Relaxed structures from a DFT study of interstitial P in Sb2Se3 (Pnma)

They can include metastable forms and reference structures, such as a clean host or a free molecule. Learned potentials proposed many of the starting structures, and made any amorphous part.

A periodic cell (PSb24Se36, charge -3), relaxed in r2SCAN+rVV10:
61
Lattice="0 0 -11.609 0 -11.9659 0 -12.0115 0 0" pbc="T T T"
Se -10.15 -2.151 -11.547
Sb -4.321 -8.996 -11.271
Sb -4.203 -0.969 -11.232
Sb -4.17 -5.018 -11.148
Se -10.464 -8.863 -11.022
Se -10.403 -5.193 -11.008
Se -6.597 -1.034 -10.157
Se -6.65 -8.964 -10.067
Se -6.594 -5.01 -10.097
Sb -11.792 -11.372 -9.695
Sb -11.706 -7.003 -9.731
Sb -11.885 -2.536 -9.642
Se -3.462 -10.965 -9.392
Se -3.452 -2.988 -9.359
Se -3.418 -6.971 -9.336
Se -9.629 -11.071 -8.085
Se -9.56 -6.943 -7.996
Se -9.632 -2.806 -7.981
Sb -5.619 -10.91 -7.819
Sb -5.597 -6.953 -7.829
Sb -5.632 -2.968 -7.819
Se -0.715 -4.885 -7.167
Se -0.733 -8.936 -7.145
Se -0.758 -0.889 -6.936
Se -4.42 -0.962 -6.487
Se -4.421 -8.95 -6.442
Se -4.447 -4.931 -6.419
Sb -10.333 -8.894 -6.282
Sb -10.345 -4.869 -6.211
Sb -10.293 -0.946 -6.139
Sb -1.738 -6.857 -5.271
Se -7.46 -11.014 -5.187
Sb -1.816 -10.846 -5.174
Se -7.493 -7.043 -5.172
Sb -1.787 -2.921 -5.18
Se -7.455 -3.02 -5.144
Se -11.33 -6.934 -4.274
Se -11.37 -2.954 -4.181
Se -11.451 -10.844 -4.05
Sb -6.144 -1.014 -3.903
Sb -6.331 -9.007 -3.758
Sb -6.293 -5.057 -3.817
Se -2.617 -0.925 -3.47
Se -2.537 -8.783 -3.405
Se -2.438 -4.944 -3.378
Se -8.562 -9.011 -2.262
Se -8.498 -4.994 -2.273
Se -8.312 -1.012 -2.315
Sb -0.291 -0.744 -1.967
Sb -0.318 -8.829 -1.869
Sb -0.227 -4.86 -1.73
Se -5.194 -10.946 -1.559
Se -5.045 -3.015 -1.647
Se -5.382 -7 -1.508
Se -1.656 -10.793 -0.626
Sb -7.767 -11.017 -0.478
Se -1.548 -6.836 -0.477
Sb -7.434 -3.019 -0.54
Se -1.531 -2.858 -0.479
Sb -7.874 -6.984 -0.427
P -10.415 -11.825 -0.165

A periodic cell (PSb24Se36, charge -1), relaxed in r2SCAN+rVV10:
61
Lattice="0 0 -11.609 0 -11.9659 0 -12.0115 0 0" pbc="T T T"
Sb -4.294 -0.904 -11.062
Sb -4.261 -8.908 -11.049
Sb -4.213 -4.929 -10.972
Se -10.556 -1.059 -10.951
Se -10.548 -9.011 -10.941
Se -10.519 -5.031 -10.943
Se -6.635 -4.967 -9.999
Se -6.613 -8.906 -9.866
Se -6.628 -1.026 -9.869
Sb -11.743 -11.01 -9.616
Sb -11.741 -6.997 -9.589
Sb -11.767 -3.062 -9.609
Se -3.414 -10.938 -9.213
Se -3.434 -6.885 -9.161
Se -3.434 -3.024 -9.166
Se -9.549 -10.995 -8.075
Se -9.521 -7.023 -8.088
Se -9.556 -2.985 -8.102
Sb -5.639 -10.944 -7.753
Sb -5.658 -6.93 -7.681
Sb -5.658 -2.991 -7.733
Se -0.656 -8.992 -7.277
Se -0.63 -4.979 -7.343
Se -0.67 -0.994 -7.27
Sb -10.266 -8.996 -6.274
Se -4.507 -8.944 -6.288
Sb -10.231 -5.003 -6.264
Sb -10.279 -1.045 -6.267
Se -4.515 -0.979 -6.311
Se -4.533 -4.948 -6.208
Sb -1.718 -3.04 -5.374
Sb -1.714 -10.961 -5.342
Sb -1.702 -6.923 -5.344
Se -7.608 -11.014 -5.187
Se -7.722 -6.911 -5.226
Se -7.767 -3.149 -5.216
Se -11.351 -10.977 -4.294
Se -11.32 -6.965 -4.329
Se -11.329 -3.033 -4.341
Sb -6.378 -8.974 -3.922
Sb -6.466 -5.011 -3.919
Sb -6.38 -1.079 -3.915
Se -2.404 -8.878 -3.56
Se -2.408 -1.091 -3.589
Se -2.476 -4.983 -3.519
Se -4.775 -11.018 -2.79
Se -8.519 -9.03 -2.142
Se -8.555 -5.006 -2.112
Se -8.5 -0.939 -2.143
Sb -0.282 -8.918 -1.949
Sb -0.316 -4.956 -1.94
Sb -0.297 -0.987 -1.947
Se -5.315 -7.016 -1.382
Se -5.322 -2.928 -1.389
P -5.489 -10.894 -0.715
Se -1.542 -10.936 -0.66
Se -1.543 -6.943 -0.609
Se -1.553 -2.966 -0.623
Sb -7.706 -7.012 -0.378
Sb -7.699 -3.014 -0.373
Sb -7.998 -10.988 -0.308

A periodic cell (PSb24Se36, charge +1), relaxed in r2SCAN+rVV10:
61
Lattice="0 0 -11.609 0 -11.9659 0 -12.0115 0 0" pbc="T T T"
Sb -4.282 -8.968 -11.175
Sb -4.213 -5 -11.161
Se -10.303 -1.017 -11.151
Sb -4.227 -1.014 -11.208
Se -10.403 -8.825 -11.015
Se -10.364 -4.946 -10.963
Se -6.601 -1.023 -10.15
Sb -0.631 -9.933 -10.127
Se -6.647 -8.989 -10.101
Se -6.61 -4.983 -10.127
Sb -11.656 -6.857 -9.737
Sb -11.626 -2.93 -9.749
Se -3.459 -11.01 -9.377
Se -3.45 -6.984 -9.357
Se -3.404 -2.995 -9.38
P -11.344 -0.062 -9.35
Se -9.683 -11.151 -8.092
Se -9.526 -6.988 -8.021
Se -9.523 -2.906 -8.006
Sb -5.627 -6.952 -7.801
Sb -5.58 -2.974 -7.817
Sb -5.637 -10.944 -7.719
Se -0.674 -4.894 -7.282
Se -0.741 -9.032 -7.132
Se -0.784 -1.005 -6.953
Se -4.441 -8.941 -6.428
Sb -10.262 -4.963 -6.354
Se -4.442 -4.961 -6.429
Se -4.414 -0.97 -6.417
Sb -10.365 -8.901 -6.187
Sb -10.332 -1.053 -6.068
Se -7.535 -11.011 -5.262
Sb -1.816 -10.99 -5.265
Sb -1.793 -6.941 -5.342
Sb -1.806 -2.998 -5.267
Se -7.538 -7.024 -5.206
Se -7.51 -3.034 -5.205
Se -11.347 -6.987 -4.367
Se -11.426 -10.938 -4.177
Se -11.413 -3.049 -4.189
Sb -6.341 -1.036 -3.872
Sb -6.384 -9.006 -3.847
Sb -6.354 -5.034 -3.836
Se -2.531 -8.854 -3.489
Se -2.496 -5.05 -3.426
Se -2.529 -1.017 -3.411
Se -8.545 -9.002 -2.264
Se -8.526 -5.009 -2.276
Se -8.5 -1.004 -2.291
Sb -0.288 -8.847 -2.124
Sb -0.217 -1.091 -2.139
Sb -0.32 -4.989 -1.916
Se -5.296 -3.003 -1.557
Se -5.326 -10.973 -1.515
Se -5.335 -7.007 -1.532
Se -1.503 -10.932 -0.807
Se -1.441 -2.986 -0.591
Sb -7.706 -11.008 -0.466
Sb -7.72 -6.996 -0.483
Se -1.494 -6.959 -0.515
Sb -7.655 -3.02 -0.476

A periodic cell (PSb24Se36, charge -2, atomic moments summing to 0.6 μB), relaxed in r2SCAN+rVV10 with forces of up to 0.10 eV/Å left:
61
Lattice="0 0 -11.609 0 -11.9659 0 -12.0115 0 0" pbc="T T T"
Se -10.155 -2.086 -11.514
Sb -4.295 -8.978 -11.229
Sb -4.203 -5.047 -11.17
Sb -4.188 -0.987 -11.195
Se -10.445 -8.85 -10.988
Se -10.401 -5.164 -11.018
Se -6.601 -1.029 -10.172
Se -6.659 -8.99 -10.092
Se -6.603 -5.013 -10.097
Sb -11.803 -11.34 -9.661
Sb -11.709 -6.971 -9.75
Sb -11.889 -2.499 -9.599
Se -3.457 -10.97 -9.379
Se -3.442 -2.996 -9.365
Se -3.441 -6.99 -9.338
Se -9.622 -11.064 -8.074
Se -9.563 -6.911 -7.986
Se -9.642 -2.807 -7.983
Sb -5.626 -10.932 -7.811
Sb -5.621 -6.95 -7.814
Sb -5.615 -2.977 -7.809
Se -0.737 -8.918 -7.153
Se -0.718 -4.863 -7.14
Se -0.757 -0.905 -6.935
Se -4.407 -0.968 -6.48
Se -4.44 -8.957 -6.443
Se -4.436 -4.947 -6.432
Sb -10.338 -8.879 -6.267
Sb -10.325 -4.885 -6.224
Sb -10.289 -0.93 -6.137
Se -7.464 -11.024 -5.188
Sb -1.804 -10.787 -5.232
Se -7.499 -7.051 -5.175
Sb -1.744 -6.843 -5.242
Se -7.448 -3.036 -5.166
Sb -1.781 -2.946 -5.206
Se -11.326 -6.928 -4.266
Se -11.455 -10.836 -4.09
Se -11.401 -2.931 -4.134
Sb -6.163 -1.038 -3.919
Sb -6.325 -9.012 -3.786
Sb -6.297 -5.067 -3.803
Se -2.625 -0.903 -3.478
Se -2.517 -8.795 -3.397
Se -2.451 -4.95 -3.369
Se -8.543 -9.014 -2.257
Se -8.501 -5 -2.277
Se -8.322 -1.028 -2.329
Sb -0.393 -0.802 -2.077
Sb -0.288 -8.842 -1.87
Sb -0.219 -4.881 -1.75
Se -5.065 -3.028 -1.644
Se -5.222 -10.958 -1.542
Se -5.374 -6.994 -1.493
Se -1.594 -10.816 -0.603
Sb -7.444 -3.026 -0.555
Sb -7.71 -11.023 -0.505
Se -1.538 -6.856 -0.474
Se -1.487 -2.836 -0.511
Sb -7.87 -6.991 -0.418
P -10.412 -11.814 -0.134

A periodic cell (PSb24Se36, atomic moments summing to 0.6 μB), relaxed in r2SCAN+rVV10:
61
Lattice="0 0 -11.609 0 -11.9659 0 -12.0115 0 0" pbc="T T T"
Sb -4.245 -8.912 -11.002
Se -10.505 -5.034 -10.957
Sb -4.243 -4.944 -11.036
Se -10.535 -1.063 -10.955
Sb -4.247 -0.962 -10.98
Se -10.538 -9.011 -10.946
Se -6.65 -4.972 -10.034
Se -6.631 -8.92 -9.903
Se -6.628 -1.002 -9.889
Sb -11.728 -11.014 -9.617
Sb -11.73 -6.996 -9.602
Sb -11.736 -3.059 -9.621
Se -3.406 -10.935 -9.193
Se -3.451 -6.883 -9.176
Se -3.454 -3.035 -9.183
Se -9.542 -10.999 -8.068
Se -9.525 -7.018 -8.079
Se -9.541 -2.999 -8.085
Sb -5.658 -10.943 -7.755
Sb -5.676 -6.918 -7.694
Sb -5.684 -2.982 -7.71
Se -0.658 -8.989 -7.285
Se -0.638 -4.987 -7.332
Se -0.665 -1 -7.27
Sb -10.278 -9.005 -6.272
Se -4.522 -8.917 -6.304
Sb -10.26 -5.016 -6.264
Sb -10.281 -1.042 -6.261
Se -4.512 -0.977 -6.33
Se -4.523 -4.94 -6.247
Sb -1.712 -10.963 -5.356
Sb -1.719 -3.04 -5.363
Sb -1.709 -6.93 -5.344
Se -7.607 -11.005 -5.195
Se -7.697 -6.902 -5.174
Se -7.704 -3.121 -5.184
Se -11.355 -10.983 -4.301
Se -11.33 -6.97 -4.326
Se -11.337 -3.031 -4.324
Sb -6.401 -8.96 -3.937
Sb -6.42 -5 -3.857
Sb -6.387 -1.056 -3.923
Se -2.415 -8.888 -3.567
Se -2.427 -1.079 -3.585
Se -2.491 -4.987 -3.52
Se -4.75 -10.97 -2.745
Se -8.505 -9.031 -2.162
Se -8.505 -0.949 -2.168
Se -8.538 -4.984 -2.129
Sb -0.308 -0.989 -1.953
Sb -0.296 -8.931 -1.936
Sb -0.331 -4.964 -1.944
Se -5.32 -7.028 -1.395
Se -5.314 -2.917 -1.386
P -5.486 -10.932 -0.709
Se -1.54 -10.941 -0.643
Se -1.547 -6.951 -0.604
Se -1.552 -2.966 -0.617
Sb -7.711 -7.005 -0.374
Sb -7.709 -3.006 -0.386
Sb -8.009 -10.995 -0.326

A periodic cell (PSb24Se36, charge +3), relaxed in r2SCAN+rVV10 with forces of up to 0.21 eV/Å left:
61
Lattice="0 0 -11.609 0 -11.9659 0 -12.0115 0 0" pbc="T T T"
Sb -4.44 -9.228 -11.248
Sb -4.27 -4.918 -11.234
Sb -4.226 -1.067 -11.063
Se -10.483 -8.991 -10.978
Se -10.586 -5.089 -11.006
Se -10.481 -1.026 -11.026
P -1.925 -7.898 -10.436
Se -6.621 -5.015 -10.135
Se -6.651 -1.051 -10.092
Se -6.684 -9.003 -10.027
Sb -11.701 -10.985 -9.715
Sb -11.703 -3.046 -9.691
Sb -11.505 -7.018 -9.452
Se -3.485 -11.037 -9.356
Se -3.451 -3.009 -9.347
Se -3.209 -6.579 -9.19
Se -9.512 -10.995 -8.082
Se -9.494 -3.019 -8.123
Se -9.383 -7.013 -7.952
Sb -5.679 -10.98 -7.765
Sb -5.645 -3.02 -7.78
Sb -5.845 -6.994 -7.371
Se -0.574 -5.057 -7.389
Se -0.59 -8.973 -7.293
Se -0.648 -1.046 -7.263
Se -4.424 -8.978 -6.443
Se -4.436 -4.996 -6.388
Sb -10.209 -1.013 -6.41
Se -4.478 -1.02 -6.428
Sb -10.258 -9.053 -6.152
Sb -10.24 -4.984 -6.246
Sb -1.753 -10.991 -5.389
Sb -1.719 -6.978 -5.423
Sb -1.784 -2.898 -5.339
Se -7.526 -11.014 -5.201
Se -7.53 -3.07 -5.161
Se -7.503 -7.05 -5.133
Se -11.385 -10.961 -4.303
Se -11.357 -6.979 -4.322
Se -11.402 -3.027 -4.262
Sb -6.373 -1.058 -3.895
Sb -6.347 -9.081 -3.728
Sb -6.323 -4.962 -3.691
Se -2.504 -8.986 -3.617
Se -2.496 -4.989 -3.56
Se -2.501 -0.969 -3.554
Se -8.539 -9.008 -2.231
Se -8.523 -5.059 -2.223
Sb -0.248 -4.753 -2.211
Se -8.507 -1.005 -2.242
Sb -0.317 -9.006 -2.135
Sb -0.295 -0.924 -1.937
Se -5.345 -7.063 -1.453
Se -5.373 -3.009 -1.525
Se -5.349 -11.008 -1.447
Se -1.749 -6.947 -0.86
Se -1.493 -2.921 -0.685
Se -1.526 -10.912 -0.642
Sb -7.806 -11.054 -0.42
Sb -7.733 -7.034 -0.372
Sb -7.738 -3.047 -0.397

A periodic cell (PSb24Se36, charge +2, atomic moments summing to 0.6 μB), relaxed in r2SCAN+rVV10 with forces of up to 0.23 eV/Å left:
61
Lattice="0 0 -11.609 0 -11.9659 0 -12.0115 0 0" pbc="T T T"
Sb -4.271 -0.979 -11.255
Sb -4.421 -8.804 -11.168
Se -10.542 -9.074 -11.004
Se -10.513 -5.073 -11.012
Sb -4.238 -4.905 -11.036
Se -10.533 -1.04 -11.012
P -1.64 -10.02 -10.504
Se -6.765 -8.892 -10.063
Se -6.658 -4.902 -10.069
Se -6.608 -0.918 -10.125
Sb -11.768 -7.093 -9.739
Sb -11.71 -3.038 -9.714
Sb -11.465 -11.062 -9.378
Se -3.418 -10.978 -9.425
Se -3.497 -6.913 -9.313
Se -3.453 -2.905 -9.345
Se -9.542 -7.034 -8.127
Se -9.493 -3.036 -8.132
Se -9.227 -11.009 -7.923
Sb -5.644 -2.857 -7.759
Sb -5.683 -6.864 -7.721
Se -0.563 -1.007 -7.351
Sb -5.95 -10.829 -7.271
Se -0.535 -9.071 -7.342
Se -0.645 -4.977 -7.301
Se -4.461 -8.849 -6.374
Sb -10.209 -5.056 -6.414
Se -4.489 -4.857 -6.407
Se -4.436 -0.84 -6.418
Sb -10.19 -8.991 -6.211
Sb -10.205 -1.116 -6.237
Sb -1.686 -10.999 -5.428
Sb -1.744 -6.949 -5.39
Sb -1.726 -3.075 -5.389
Se -7.565 -6.946 -5.171
Se -7.526 -2.919 -5.163
Se -7.51 -10.921 -5.047
Se -11.33 -11.008 -4.314
Se -11.366 -7.014 -4.346
Se -11.355 -3.009 -4.3
Sb -6.438 -4.937 -3.809
Sb -6.358 -8.82 -3.657
Se -2.478 -8.965 -3.637
Se -2.471 -5.012 -3.586
Sb -6.323 -1.037 -3.646
Se -2.463 -1.014 -3.572
Se -8.57 -8.913 -2.199
Sb -0.271 -8.89 -2.189
Se -8.582 -4.917 -2.228
Sb -0.228 -1.177 -2.176
Se -8.544 -0.928 -2.218
Sb -0.272 -5.012 -1.943
Se -5.405 -10.884 -1.467
Se -5.413 -6.905 -1.466
Se -5.397 -2.958 -1.505
Se -1.722 -10.942 -0.945
Se -1.516 -6.979 -0.698
Se -1.504 -3.018 -0.687
Sb -7.809 -6.899 -0.379
Sb -7.766 -2.92 -0.386
Sb -7.766 -10.905 -0.344

A periodic cell (PSb24Se36, charge +3), relaxed in r2SCAN+rVV10 with forces of up to 0.15 eV/Å left:
61
Lattice="0 0 -11.609 0 -11.9659 0 -12.0115 0 0" pbc="T T T"
Sb -4.346 -8.959 -11.179
Sb -4.273 -0.994 -11.223
Sb -4.226 -4.95 -11.149
Se -10.496 -8.941 -11.012
Se -10.388 -5.005 -11.013
Se -10.575 -1.041 -10.799
Sb -0.846 -9.855 -10.112
Se -6.685 -8.928 -10.101
Se -6.623 -4.979 -10.136
Se -6.634 -1 -10.14
Sb -11.575 -6.921 -9.662
Sb -11.755 -3.178 -9.629
Se -3.499 -10.997 -9.387
Se -3.428 -6.96 -9.381
Se -3.431 -2.973 -9.389
P -11.31 -11.716 -9.108
Se -9.486 -11.012 -8.06
Se -9.49 -3.102 -8.076
Se -9.476 -7.049 -8.027
Sb -5.577 -6.924 -7.799
Sb -5.596 -2.934 -7.796
Sb -5.659 -10.921 -7.622
Se -0.479 -0.938 -7.561
Se -0.625 -4.986 -7.246
Se -0.651 -9.028 -7.135
Se -4.418 -8.919 -6.402
Se -4.452 -4.908 -6.405
Se -4.415 -0.95 -6.404
Sb -10.181 -5.073 -6.31
Sb -10.118 -1.224 -6.17
Sb -10.283 -8.977 -6.084
Sb -1.753 -6.981 -5.408
Se -7.542 -10.988 -5.261
Sb -1.774 -10.922 -5.268
Se -7.538 -6.997 -5.212
Sb -1.796 -3.089 -5.239
Se -7.567 -2.95 -5.224
Se -11.359 -11.05 -4.287
Se -11.357 -7.009 -4.33
Se -11.344 -2.964 -4.328
Sb -6.413 -8.96 -3.795
Sb -6.429 -5.005 -3.801
Sb -6.422 -1.012 -3.804
Se -2.473 -8.979 -3.553
Se -2.454 -4.971 -3.515
Se -2.485 -1.036 -3.433
Se -8.592 -8.99 -2.258
Se -8.594 -4.965 -2.271
Se -8.585 -0.973 -2.23
Sb -0.192 -8.896 -2.128
Sb -0.216 -1.106 -2.125
Sb -0.238 -4.988 -1.877
Se -5.387 -6.973 -1.6
Se -5.392 -10.945 -1.495
Se -5.365 -2.982 -1.538
Se -1.514 -10.944 -0.808
Se -1.513 -6.974 -0.72
Se -1.433 -3.017 -0.591
Sb -7.747 -6.961 -0.487
Sb -7.76 -10.966 -0.422
Sb -7.706 -2.996 -0.423

A periodic cell (PSb24Se36, charge +3), relaxed in r2SCAN+rVV10 with forces of up to 0.22 eV/Å left:
61
Lattice="0 0 -11.609 0 -11.9659 0 -12.0115 0 0" pbc="T T T"
Sb -4.264 -4.915 -11.308
Sb -4.24 -8.98 -11.206
Se -10.466 -9.02 -11.026
Se -10.46 -5.028 -10.97
Se -10.533 -1.032 -10.97
Sb -4.197 -0.998 -11.035
Se -6.648 -0.958 -10.155
Sb -11.903 -7.013 -10.086
Se -6.597 -4.998 -10.135
Se -6.569 -8.911 -10.012
Sb -11.729 -10.979 -9.657
Sb -11.748 -3.043 -9.643
Se -3.342 -6.973 -9.498
Se -3.49 -2.988 -9.356
Se -3.443 -10.971 -9.316
Se -9.225 -7.418 -8.222
Se -9.533 -11.012 -8.074
Se -9.571 -2.996 -8.06
Sb -5.452 -7.02 -7.982
Sb -5.661 -10.963 -7.775
Sb -5.69 -3.006 -7.761
Se -0.616 -8.977 -7.276
Se -0.739 -5.004 -7.348
Se -0.695 -0.998 -7.3
P -7.831 -6.134 -7.084
Se -4.498 -5.002 -6.471
Se -4.567 -8.916 -6.408
Sb -10.276 -1.004 -6.361
Se -4.506 -1.01 -6.399
Sb -10.277 -9.112 -6.19
Sb -10.491 -4.829 -6.147
Sb -1.759 -10.968 -5.401
Sb -1.757 -6.997 -5.418
Sb -1.838 -2.963 -5.388
Se -7.533 -11.05 -5.166
Se -7.585 -3.065 -5.192
Se -7.747 -7.002 -4.993
Se -11.395 -3.019 -4.364
Se -11.397 -10.992 -4.296
Se -11.394 -6.973 -4.32
Sb -6.364 -1.086 -3.901
Sb -6.359 -4.953 -3.729
Sb -6.321 -9.22 -3.636
Se -2.513 -8.972 -3.566
Se -2.527 -5.004 -3.567
Se -2.482 -1.016 -3.567
Se -8.566 -8.978 -2.265
Se -8.576 -1.038 -2.268
Se -8.545 -4.996 -2.21
Sb -0.294 -9.043 -2.139
Sb -0.338 -4.931 -2.101
Sb -0.348 -0.997 -1.903
Se -5.415 -10.951 -1.589
Se -5.364 -7.006 -1.503
Se -5.384 -2.996 -1.52
Se -1.517 -10.947 -0.654
Se -1.512 -6.971 -0.694
Se -1.548 -2.991 -0.629
Sb -7.804 -11.074 -0.514
Sb -7.738 -6.984 -0.403
Sb -7.763 -2.982 -0.433

A periodic cell (PSb24Se36, charge +2, atomic moments summing to 0.6 μB), relaxed in r2SCAN+rVV10 with forces of up to 0.16 eV/Å left:
61
Lattice="0 0 -11.609 0 -11.9659 0 -12.0115 0 0" pbc="T T T"
Sb -4.274 -8.916 -11.176
Sb -4.261 -4.999 -11.211
Sb -4.302 -0.967 -11.247
Se -10.5 -9.03 -10.992
Se -10.474 -5.016 -10.998
Se -10.55 -1.037 -10.936
Se -6.625 -4.961 -10.102
Se -6.672 -0.988 -10.148
Se -6.631 -8.98 -10.044
Sb -11.663 -7.013 -9.719
Sb -11.738 -10.943 -9.5
Sb -11.702 -3.063 -9.543
Se -3.453 -2.996 -9.453
Se -3.477 -10.969 -9.396
Se -3.448 -6.953 -9.404
Se -9.507 -10.996 -8.076
Se -9.526 -6.998 -8.074
Se -9.501 -3.012 -8.076
Sb -5.695 -10.771 -7.931
Sb -5.618 -3.019 -7.929
Sb -5.635 -6.904 -7.803
Se -0.611 -8.993 -7.317
Se -0.613 -5.039 -7.303
Se -0.608 -1.035 -7.322
Se -4.163 -0.962 -6.705
Se -4.471 -8.903 -6.483
Se -4.44 -4.925 -6.454
Sb -10.239 -9.029 -6.239
Sb -10.19 -5.059 -6.245
Sb -10.249 -1.039 -6.223
Sb -1.574 -3.202 -5.519
Sb -1.723 -10.865 -5.37
Sb -1.726 -7.015 -5.309
Se -7.444 -11.043 -5.229
Se -7.53 -6.998 -5.246
Se -7.522 -3.003 -5.189
P -4.051 -1.894 -4.617
Se -11.363 -10.995 -4.33
Se -11.321 -7.002 -4.338
Se -11.305 -2.991 -4.311
Sb -6.369 -9.014 -3.882
Sb -6.351 -5.004 -3.891
Se -2.47 -8.94 -3.551
Se -2.452 -5.012 -3.596
Sb -6.511 -1.053 -3.637
Se -2.781 -0.532 -3.356
Se -8.575 -8.978 -2.311
Se -8.548 -4.998 -2.299
Se -8.746 -0.999 -2.152
Sb -0.268 -8.967 -1.963
Sb -0.275 -4.956 -2.007
Sb -0.144 -0.985 -1.621
Se -5.452 -10.987 -1.547
Se -5.377 -7.008 -1.489
Se -5.444 -2.977 -1.542
Se -1.498 -6.951 -0.673
Se -1.562 -2.983 -0.681
Se -1.535 -10.929 -0.614
Sb -7.811 -6.977 -0.578
Sb -7.81 -10.966 -0.432
Sb -7.801 -3.014 -0.406

A periodic cell (PSb24Se36, charge +1), relaxed in r2SCAN+rVV10 with forces of up to 0.12 eV/Å left:
61
Lattice="0 0 -11.609 0 -11.9659 0 -12.0115 0 0" pbc="T T T"
Sb -4.298 -4.977 -11.166
Sb -4.28 -8.997 -11.056
Sb -4.404 -1.024 -11.092
Se -10.914 -9.09 -11.008
Se -10.489 -5.014 -10.995
Se -10.377 -0.998 -10.969
Se -6.664 -4.998 -10.093
Se -6.689 -8.989 -10.04
Se -6.776 -1.026 -10.041
Sb -11.625 -2.98 -9.72
Sb -11.803 -6.912 -9.488
Se -3.457 -6.99 -9.354
Se -3.446 -2.999 -9.352
Sb -11.653 -11.175 -9.292
Se -3.536 -10.991 -9.295
Se -9.512 -7.002 -8.186
Se -9.462 -2.943 -8.123
Se -9.396 -10.924 -8.042
Sb -5.609 -2.971 -7.759
Sb -5.696 -10.938 -7.712
Sb -5.634 -6.962 -7.75
Se -0.596 -8.959 -7.352
Se -0.606 -4.923 -7.395
Se -0.565 -0.986 -7.29
Se -4.48 -8.95 -6.396
Se -4.444 -4.969 -6.399
Sb -10.192 -4.941 -6.375
Se -4.467 -0.963 -6.388
Sb -10.223 -8.922 -6.253
Sb -10.181 -1.006 -6.215
Sb -1.718 -6.812 -5.478
Sb -1.701 -10.926 -5.366
Sb -1.734 -2.886 -5.293
Se -7.558 -7.021 -5.195
Se -7.536 -3.037 -5.18
Se -7.549 -11.019 -5.145
Se -11.317 -6.863 -4.499
Se -11.277 -2.961 -4.435
Se -11.314 -10.901 -4.348
Sb -6.418 -9.005 -3.768
Sb -6.383 -5.031 -3.81
Sb -6.36 -1.039 -3.797
Se -2.533 -8.908 -3.622
Se -2.364 -4.883 -3.587
Se -2.372 -0.929 -3.513
Sb -0.344 -8.596 -2.253
Se -8.605 -8.98 -2.237
Se -8.551 -5.026 -2.244
Se -8.553 -1.022 -2.239
Sb -0.126 -4.821 -1.97
Sb -0.106 -0.996 -1.959
Se -5.398 -10.988 -1.491
Se -5.394 -6.997 -1.472
Se -5.387 -3.011 -1.485
Se -1.512 -6.671 -0.802
Se -1.421 -2.932 -0.694
Sb -7.773 -10.997 -0.443
Sb -7.764 -6.998 -0.42
Sb -7.774 -3.025 -0.415
Se -1.607 -11.664 -0.199
P -1.198 -9.466 -0.013

A periodic cell (PSb24Se36, charge +1), relaxed in r2SCAN+rVV10 with forces of up to 0.14 eV/Å left:
61
Lattice="0 0 -11.609 0 -11.9659 0 -12.0115 0 0" pbc="T T T"
Sb -4.199 -8.917 -11.191
Sb -4.237 -0.946 -11.155
Sb -4.209 -4.92 -11.149
Se -10.305 -8.51 -11.015
Se -10.484 -5.112 -10.963
Se -10.576 -1.373 -10.932
P -10.046 -10.599 -10.244
Se -6.578 -8.937 -10.142
Se -6.59 -4.962 -10.084
Se -6.611 -0.959 -10.093
Sb -0.361 -11.636 -9.962
Sb -11.835 -3.275 -9.71
Sb -11.815 -6.962 -9.532
Se -3.406 -6.945 -9.351
Se -3.478 -10.912 -9.344
Se -3.42 -2.944 -9.331
Se -9.277 -10.809 -8.116
Se -9.576 -6.948 -8
Se -9.622 -3.093 -8.044
Sb -5.588 -6.926 -7.788
Sb -5.612 -2.938 -7.792
Sb -5.653 -10.909 -7.724
Se -0.649 -9.041 -7.33
Se -0.681 -1.025 -7.213
Se -0.67 -5.013 -7.131
Se -4.434 -8.915 -6.399
Se -4.447 -4.924 -6.406
Se -4.456 -0.937 -6.398
Sb -10.31 -8.962 -6.251
Sb -10.223 -5.024 -6.22
Sb -10.312 -1.15 -6.223
Sb -1.758 -10.969 -5.362
Sb -1.762 -6.968 -5.371
Sb -1.78 -3.004 -5.348
Se -7.542 -10.979 -5.181
Se -7.519 -6.991 -5.191
Se -7.548 -3.002 -5.212
Se -11.393 -10.994 -4.264
Se -11.378 -7.022 -4.293
Se -11.349 -2.931 -4.311
Sb -6.334 -8.976 -3.83
Sb -6.376 -4.987 -3.827
Sb -6.396 -1.009 -3.823
Se -2.466 -8.988 -3.497
Se -2.458 -4.997 -3.536
Se -2.513 -0.996 -3.522
Se -8.492 -8.959 -2.247
Sb -0.217 -8.87 -2.167
Se -8.539 -4.953 -2.249
Se -8.557 -0.986 -2.213
Sb -0.279 -1.032 -2.142
Sb -0.313 -4.999 -1.91
Se -5.184 -10.959 -1.59
Se -5.24 -6.939 -1.559
Se -5.328 -2.966 -1.488
Se -1.41 -10.93 -0.707
Se -1.476 -6.984 -0.625
Se -1.536 -3.011 -0.649
Sb -7.572 -10.958 -0.488
Sb -7.614 -6.969 -0.476
Sb -7.708 -3.004 -0.446
